DFT results

compound & symmetry & case & observed & theory & calculated smallest direct gap [eV] \\
\hline
γ-trigermanium tetranitride & - & - & - & MS2 & 2.415 \\
NaAlAsI & Fmmm & biaxially strained by +0.5% in the (010) plane & - & HSE06@PBE & 2.057 \\
CdI2 & - & sheet, +1% biaxial strain in its plane & - & HSE06@PBE & 3.619 \\
Ga$_2$Al$_2$Se$_3$S & P3m1 & at 3 GPa & - & HSE06@PBE & 2.513 \\
ScNbN$_2$O & Cmmm & uniaxial [010] strain of +1% & - & HSEsol & 2.666 \\
Rb3NbO8 & I-42m & on the lattice of K3NbO8 & - & r2SCAN & 3.652 \\
Li$_2$ZnSnS$_4$ & I$\bar{4}$2m & uniaxial [100] strain of -0.75% & unstrained Li2ZnSnS4 (Pc): band gap = 2.87 eV (powder, diffuse reflectance) & r2SCAN & 2.283 \\
ZnIn$_6$GeN$_8$ & P3m1 & sheared by +1.12% between the [1$\bar{1}$00] and [0001] axes & - & HSE06 & 0.578 \\